First-principles data

MgZn4O5 (P63mc) / DFT-PBEsol / cell volume per atom: 11.9 Å³ per atom
Al5P3As2 (R3m, no. 160) / PBEsol+D3(BJ) / cell volume per atom: 21.2 Å³ per atom
rock-salt TiN / DFT (LDA) / cell volume per atom: 9.1 Å³ per atom; vs observed: volume 9.51 Å³/atom (diffraction)
MoWS3Se (P3m1, no. 156), (0001) biaxial strain, ε = -3% / PBE+D3(BJ) / cell volume per atom: 17.1 Å³ per atom
AlNO4 (P3121) / DFT-r2SCAN / cell volume per atom: 9.8 Å³ per atom
Cd4SeTe3 (P3m1, no. 156), (0001) biaxial strain, ε = -2% / DFT-PBE / cell volume per atom: 33.8 Å³ per atom
β-cristobalite SiO2 (I-42d, no. 122), (001) biaxial strain, ε = +1.5% / DFT-PBE / cell volume per atom: 16.0 Å³ per atom; vs observed: unstrained SiO2 (P3221): volume 12.56 Å³/atom (298 K, diffraction)
GaInScN3 (P3m1, no. 156), (10-10) biaxial strain, ε = -1.6% / DFT-PBE / cell volume per atom: 11.3 Å³ per atom